DFT results

We ran r2SCAN+rVV10 on Co on the Al site (Co_Al) in tetragonal Al2Ru in I4/mmm (1/32 substitution) (remark: doubtful: the moment doesn't fit the electron count, so bands are partly filled on this k-mesh) and found that its calculated gap between filled and empty levels is 0.000 eV.
When Si on the Al site (Si_Al) in cubic AlCoRuTa in F-43m (1/8 substitution) is calculated with r2SCAN, the lattice constant a is 6.054 Å, the mean distance from the doped site to its 8 nearest neighbours is 2.595 Å and the change in volume per atom is -0.317 %.
When a (1 0 0) slab of tetragonal RhRuCaC2 in I-4m2 (7.4-Å-thick slab) is calculated with SOGGA, the calculated band gap is 0.0 eV.
When a (1 0 0) slab of tetragonal InAg2Au in I-4m2 (4.2-Å-thick slab) is calculated with HISS, the calculated band gap is 0.0 eV.
When the (110) surface of Fe2CoPd3 in P4/mmm (3.7 Å film) is calculated with HSE12s (remark: doubtful: it includes the strain energy of another functional's geometry), the surface energy is 1.4 J/m².
When rhombohedral GaIn3ScN5 in R3m is calculated with DD-r2SCANH, the calculated widest gap near the Fermi level is 1.623 eV and the calculated gap between filled and empty levels is 1.623 eV.
When Fe on the Co site (Fe_Co) in rhombohedral SnCoF6 in R-3 (1/4 substitution) is calculated with HSE06, the calculated gap between filled and empty levels is 2.126 eV, the net spin moment of the cell is 13 μB and the largest spin moment on one atom is 3.741 μB.
We ran HSE06 on the (11-20) surface of In4P3As in R3m (10.5 Å film) and found that its mean distance to the nearest neighbour is 2.546 Å, its distance between the film's outermost nuclei is 9.158 Å and its shortest distance between two atoms is 2.508 Å.
When rhombohedral As is calculated with r2SCAN+D3(BJ), the lattice constant a is 3.757 Å and the lattice constant c is 10.69 Å. Measurements on it find a = 3.76, c = 10.555 Å (powder, 298 K).
When a neutral In monovacancy (V_In) in orthorhombic GaInSc2N4 in Pmmm (32-atom simulation cell, with respect to the elemental phases) is calculated with r2SCAN, the defect formation energy is 4.1 eV.
We ran optPBE-vdW on a (1 0 1) slab of tetragonal Cu2La2Mg in P4/mbm (7.0-Å-thick slab) (remark: doubtful: it includes the strain energy of another functional's geometry) and found that its surface energy is 1.0 J/m².
We ran rev-vdW-DF2 on a sheet of Hf4S4TeSe3 (remark: doubtful: it includes the strain energy of another functional's geometry) and found that its energy of formation is -1.4 eV per atom.